In experiments on GdH3 (P-3c1), the optical gap is 2.55 eV (at an unstated temperature, by optical transmission, on a film). Within HSE06, hexagonal GdH3 in P63/mmc (ε_biax = -1% in the (0001) plane) is found to have a calculated E_gap of 0.0 eV.
cubic Zn3PdBa in Pm-3m (P = 4 GPa) was studied in r²SCAN, where its calculated E_gap equals 0.0 eV.
rhombohedral LaCsOTe in R3m was studied in HSEsol, where its calculated E_gap equals 1.4 eV.
Within r²SCAN, orthorhombic Al8Cu3Ti in C222 (P = 6 GPa) is found to have a calculated E_gap of 0.0 eV.